{"formula": "tetragonal Co5Y2P2", "sg": "P4/mmm, tetragonal", "xc": "PBEsol+SOC", "net magnetic moment [μB/atom]": 0.06}
{"formula": "monoclinic TaCrCa2O6", "sg": "C2/m, monoclinic", "xc": "r²SCAN", "net magnetic moment [μB/atom]": 0.30}
{"formula": "hexagonal Ni3Co", "sg": "P-6m2, hexagonal", "case": "biaxial ε∥ = +1.5%, (0001) plane", "xc": "N12", "net magnetic moment [μB/atom]": 0.83, "experimental value": "unstrained Ni3Co (Fm-3m): saturation moment per atom = 0.9 μB (extrapolated to 0 K and infinite field, magnetic induction)"}
{"formula": "PbMnWO6", "sg": "P312", "xc": "HSE", "net magnetic moment [μB/atom]": 0.33}
{"formula": "Co4AgPd", "sg": "P4/mmm", "xc": "mBEEF", "net magnetic moment [μB/atom]": 1.29}
{"formula": "hexagonal VSe2", "sg": "P63mc, hexagonal", "xc": "rev-vdW-DF2", "net magnetic moment [μB/atom]": 0.28}
{"formula": "triclinic C12H10CuN12", "sg": "P-1, triclinic", "case": "biaxial ε∥ = -1.5%, (001) plane", "xc": "rVV10", "net magnetic moment [μB/atom]": 0.03}
{"formula": "monoclinic Al3CoW4", "sg": "Cm, monoclinic", "case": "fixed Ti4CoAl3 cell", "xc": "HISS", "net magnetic moment [μB/atom]": 0.27}
{"formula": "trigonal ZnCoSr2O2Te2", "sg": "P3m1, trigonal", "xc": "GGA-PBEsol", "net magnetic moment [μB/atom]": 0.32}
{"formula": "orthorhombic Fe6MoTi5", "sg": "Immm, orthorhombic", "xc": "r²SCAN", "remark": "doubtful", "net magnetic moment [μB/atom]": 0.18}
{"formula": "tetragonal MnTe", "sg": "P4/nmm, tetragonal", "case": "fixed CoTe cell", "xc": "PBEsol+SOC", "net magnetic moment [μB/atom]": 0.82}
{"formula": "MnNi2", "sg": "P21/m", "case": "-3% uniaxial strain along [100]", "xc": "HSE12s", "remark": "doubtful: the cells may be in different spin or electronic states, so their differences needn't come from the stated change", "net magnetic moment [μB/atom]": 0.45}
{"formula": "hexagonal PuF3", "sg": "P63/mmc, hexagonal", "xc": "r²SCAN", "net magnetic moment [μB/atom]": 1.25}
{"formula": "CrTl", "sg": "Fd-3m", "xc": "DFT-LDA", "net magnetic moment [μB/atom]": 0.00}
{"formula": "monoclinic Mn2GeCl6", "sg": "C2/m, monoclinic", "case": "↑↑↓↓", "xc": "CAM-B3LYP", "net magnetic moment [μB/atom]": 0.00}
{"formula": "trigonal Al2Co8MoW", "sg": "P3m1, trigonal", "xc": "GGA-PBEsol", "net magnetic moment [μB/atom]": 0.15}
{"formula": "triclinic Pt3Co3ReMn2V3", "sg": "P-1, triclinic", "case": "biaxial ε∥ = -1.5%, (100) plane", "xc": "r²SCAN", "remark": "doubtful", "net magnetic moment [μB/atom]": 0.60}
{"formula": "Ni7Pd2", "sg": "P-31m", "xc": "optPBE-vdW", "net magnetic moment [μB/atom]": 0.57}
{"formula": "orthorhombic Ti2Br5Cl", "sg": "Amm2, orthorhombic", "case": "fixed Zr2Br5Cl cell", "xc": "rVV10", "remark": "doubtful: two programs disagree under rVV10", "net magnetic moment [μB/atom]": 0.05}
{"formula": "monoclinic Ni8Co2Rh", "sg": "C2/m, monoclinic", "xc": "WC", "net magnetic moment [μB/atom]": 0.84}
{"formula": "L12 Pd3V", "case": "under uniaxial strain of +4.5% in the [001] direction", "xc": "r²SCAN", "remark": "doubtful: the cells may be in different spin or electronic states, so their differences needn't come from the stated change", "net magnetic moment [μB/atom]": 0.37}
{"formula": "orthorhombic In2Pu", "sg": "Cmmm, orthorhombic", "case": "+2.25% biaxial (100) strain at constant perpendicular cell length", "xc": "optB86b-vdW", "remark": "not the ground state", "net magnetic moment [μB/atom]": 0.00}
{"formula": "FeB-type MnB", "sg": "Pnma", "xc": "SCAN", "net magnetic moment [μB/atom]": 1.04, "experimental value": "saturation moment per atom = 0.96 μB (0 K)"}
{"formula": "orthorhombic Ta2CuO6", "sg": "Cmmm, orthorhombic", "xc": "r²SCAN", "net magnetic moment [μB/atom]": 0.11}
{"formula": "Rh3Ni2Cu", "sg": "P3m1", "xc": "MGGAC", "net magnetic moment [μB/atom]": 0.63}
{"formula": "A-Ce2O3", "xc": "MS-PBEl", "net magnetic moment [μB/atom]": 0.40}
{"formula": "Sc3RhCo2", "sg": "I4/mmm", "case": "I4/mmm order with 67% unlike pairs", "xc": "GGA-PBEsol", "net magnetic moment [μB/atom]": 0.03}
{"formula": "LiSmS2", "sg": "P4/mmm", "xc": "GGA-PBEsol", "net magnetic moment [μB/atom]": 1.25}
{"formula": "rhombohedral FeLa2BaO6", "sg": "R-3, rhombohedral", "xc": "GGA-PBEsol", "net magnetic moment [μB/atom]": 0.20}
{"formula": "ErPtSb", "sg": "P42/mmc", "xc": "GGA-PBEsol", "net magnetic moment [μB/atom]": 0.85}
{"formula": "cubic Pt3V", "sg": "Pm-3m, cubic", "case": "at p = 6 GPa", "xc": "v2-sregTM", "net magnetic moment [μB/atom]": 0.32, "experimental value": "Pt3V (Pm-3m) at ambient pressure: saturation moment per atom = 0.025 μB (4.2 K, high-field magnetization to 150 kOe)"}
{"formula": "monoclinic NiPt4Co2Fe", "sg": "P2/m, monoclinic", "case": "biaxial ε∥ = -0.5%, (100) plane", "xc": "r²SCAN", "net magnetic moment [μB/atom]": 1.20}